Calculated properties

| compound | symmetry | system | functional | result | measured |
|---|---|---|---|---|---|
| Ca6MoWO12 | R-3 | +3% uniaxial strain along [11-20] | LAK | theoretical Eg^dir 3.151 eV | - |
| C4H10F4GeS2 | P2_1/c | at 6 GPa | GW (G0W0@r²SCAN) | theoretical Eg^dir 7.500 eV | - |
| chalcopyrite ZnSnAs2 | - | - | HSEsol | theoretical Eg^dir 0.593 eV | band gap = 0.7 eV (polycrystal, thermal gap from Arrhenius slope of high-temperature conductivity) |
| AsFCl2 | Cm | at 4 GPa | HSE06+D3(BJ) | theoretical Eg^dir 4.081 eV; hole effective mass mh* harmonically averaged over directions 1.250 m_0 | - |
| Cs3AsO4 | Imm2 | - | B1WC | theoretical Eg^dir 4.788 eV | - |
| TlPbBr3 | Pnma | - | GW (G0W0@r²SCAN) | theoretical Eg^dir 3.898 eV | - |
| C12H16CdN2S8 | C2/m | +1.6% biaxial strain in the (010) plane, other dimensions held | HSE06+D3(BJ) | theoretical Eg^dir 2.393 eV | - |
| Ca2PbBr6 | P-31m | - | DD-r²SCANH | theoretical Eg^dir 5.714 eV | - |
| Cd3ZnS3Te | P3m1 | at 1 GPa | r²SCAN0 | theoretical Eg^dir 1.565 eV | - |
| Al2Si2S5O | Cm | - | HSE | theoretical Eg^dir 3.220 eV | - |
| BaPb5ZrO8 | Immm | - | r²SCAN | theoretical Eg^dir 1.345 eV | - |
| Sr9Te2SeC9 | P-62m | on the lattice of Ca9Te2SeC9 | HSE | theoretical Eg^dir 2.091 eV | - |
| Pb2Mg6Se4Te3S | Fmm2 | - | HSE | theoretical Eg^dir 2.064 eV | - |
| AgCdGaTe2Se | Cc | -1.5% biaxial strain in the (100) plane | HSE | theoretical Eg^dir 1.005 eV; energy relative to the unstrained structure 3.813 meV per atom; mean in-plane stress σ∥ (positive = tensile) -1.267 GPa | - |
| AgScS2O8 | C2/m | - | HSE | theoretical Eg^dir 5.185 eV; 50th-percentile optical transition energy 13.01 eV | - |
| InGa3Al4N8 | P3m1 | at 6 GPa | HSE | theoretical Eg^dir 2.695 eV; hole effective mass mh* harmonically averaged over directions 0.828 m_0 | - |